Calculated properties

Rh3Pt [Pm-3m, no. 221], Fe on the Rh site (Fe_Rh), substitution level 1/24
functional: hybrid DFT (HSE06)
maximum local spin moment: 3.766 μB

CrPd2O6 [C2/m, no. 12], 2D form, 3-layer
functional: HISS
maximum local spin moment: 1.837 μB

BaV3O8 [P21/m], Ru substituting for V (site 2 of 3), 1 in 12
functional: DFT (r2SCAN)
remark: doubtful
maximum local spin moment: 1.067 μB

CeAl2Ge2 [P-3m1, no. 164], neutral vacant Ce site (Va_Ce), 30 atoms per supercell
functional: AM05
maximum local spin moment: 0.707 μB

CrIn2SbO8 [Cmmm]
functional: r2SCAN+rVV10
maximum local spin moment: 1.077 μB

(010)-oriented HNiOCl surface [R3m, no. 160], 9.7-Å-thick slab
functional: DFT (r2SCAN)
remark: doubtful: the result may have an error that comes from the set-up or the analysis
maximum local spin moment: 1.657 μB

CrPO5 [P4/n, no. 85], 2D form, 1-layer-thick film
functional: rVV10
maximum local spin moment: 0.785 μB

RbGeSbBr6 [P312], neutral Li interstitial, 27-atom cell
functional: r2SCAN+D3(BJ)-ATM
remark: doubtful: the cell's symmetry or starting geometry may have kept it from a lower structure
maximum local spin moment: 0.459 μB

NiPO4 [I41md, no. 109]
functional: WC
maximum local spin moment: 0.828 μB

Sm2MnNiO6 [P21/c]
functional: SCAN+rVV10
maximum local spin moment: 4.950 μB

Mg2MnIBr5 [Cm, no. 8]
functional: DD-RSH-CAM
maximum local spin moment: 4.745 μB

Cs2ScCoBr6 [P-3m1], (10-10) surface, 6.6 Å film
functional: DFT (r2SCAN)
maximum local spin moment: 1.977 μB

Zr2CoS4 [Cm], (010) surface, 5.4 Å film
functional: DFT-PBEsol
maximum local spin moment: 1.624 μB

SrRhF6 [R-3m], (11-20) surface, 7.2 Å film
functional: DFT (r2SCAN)
maximum local spin moment: 0.630 μB

NaCl-type PuP
functional: hybrid DFT (HSE06)
maximum local spin moment: 4.892 μB
measured: ordered moment 0.75 μB (for Pu)

H2CuFe2As2O10 [P-1]
functional: DFT-PBEsol
remark: not the ground state; doubtful
maximum local spin moment: 3.816 μB

(110)-oriented Cs2AgFeCl6 double perovskite surface, 10.7-Å-thick slab
functional: AM05
remark: not the ground state
maximum local spin moment: 3.856 μB

NbZn15Se16 [I-43m]
functional: DFT-PBEsol
remark: doubtful
maximum local spin moment: 0.692 μB

KH2MnPO5 [Pmn21, no. 31]
functional: r2SCAN+SOC
remark: not the ground state
maximum local spin moment: 4.572 μB
max. abs. orbital moment on a single atom: 0.000 μB

TaTi2O6 [P42/mnm], (001) surface, 4.5 Å film
functional: hybrid DFT (HSE06)
maximum local spin moment: 0.369 μB

Rb2CdNiF6 [Fm-3m, no. 225]
functional: LDA+U
remark: not the ground state
maximum local spin moment: 1.769 μB

ReCl2Br2 [Immm, no. 71]
functional: DFT (LDA)
maximum local spin moment: 0.751 μB

(100)-oriented UCu2Si2 surface [I4/mmm, no. 139], 3.9-Å-thick slab
functional: DFT (LDA)
remark: doubtful: the result may have an error that comes from the set-up or the analysis
maximum local spin moment: 2.196 μB

Mg2CuTeO6 [P1]
functional: optB88-vdW+U
maximum local spin moment: 0.716 μB